Calculated properties

formula  symmetry  case  method  remark  result  measured
H2CdO2  P-3m1  ε_biax = -2.4% in the (0001) plane, all other strains zero  DFT-LDA  -  conduction-band effective mass 0.31 mₑ  -
scheelite-type PbMoO4  -  -  PET-OMAD-S (machine-learned potential)  without LO-TO splitting  highest-frequency Γ mode without LO–TO splitting 848 1/cm  highest zone-centre phonon = 866 cm⁻¹ (powder, Raman)
LaAu  Cmcm  -  r2SCAN meta-GGA  -  formation energy -0.9 eV atom⁻¹  -
2H-LiNbS2  -  -  GW (G₀W₀@PBE)  -  calculated min. direct gap 2.068 eV  -
MgZnTe2  P-4m2  -1.5% biaxial strain in the (001) plane  MACE-MPA-0+D3(BJ) (machine-learned potential)  -  atomic volume 31 Å^3/atom  -
TiNbAlC  P-6m2  -  DFT (PBE)  -  density of states within about 0.2 eV of the Fermi energy 0.348 states/eV per atom  -
B3 AlP  -  P = 4 GPa  rSCAN  -  atomic volume 20 Å^3/atom  -
ordered Cd0.5Mg0.5S0.5Se0.5  P3m1  -  DFT (PBEsol)  -  atomic volume 25 Å^3/atom  -
β-PbO2  P42/mnm  -  MACE-MPA-0 (machine-learned potential)  -  atomic volume 15 Å^3/atom  volume = 13.88 Å³/atom (diffraction)
Ca2SO  P4/mmm  -  DFT (PBEsol)  -  atomic volume 19 Å^3/atom  -
Lu  P63/mmc  -  DFT (PBEsol)  -  bulk elastic modulus 50 GPa  bulk modulus = 47.6 GPa (hcp)
ScInN2  R3m  +0.75% uniaxial strain along [11-20]  DFT (PBEsol)  -  bulk elastic modulus 141 GPa  -
ordered Ba0.375Sr0.625  I4/mmm  -  PET-OMAD-S (machine-learned potential)  -  atomic volume 55 Å^3/atom  -
D022 TiAl3  I4/mmm  -  DFT (PBEsol)  -  crystal density 3.435 g/cm³; avg. NN distance rNN 2.699 Å; lattice constant a 3.817 Å; unit-cell edge length c 8.546 Å; avg. NN distance at the Al site (12 neighbors) 2.810 Å  density = 3.36 g/cm³, a = 3.85 Å (tI8)
B2 MgAg  Pm-3m  -  DFT-LDA  -  atomic volume 17 Å^3/atom  volume = 17.64 Å³/atom (diffraction)
ordered Cd0.5Mg0.5S  R3m  -  DFT (PBEsol)  -  frequency of the lowest Γ-point optical mode (negative values denote imaginary frequencies) 57.96 1/cm  -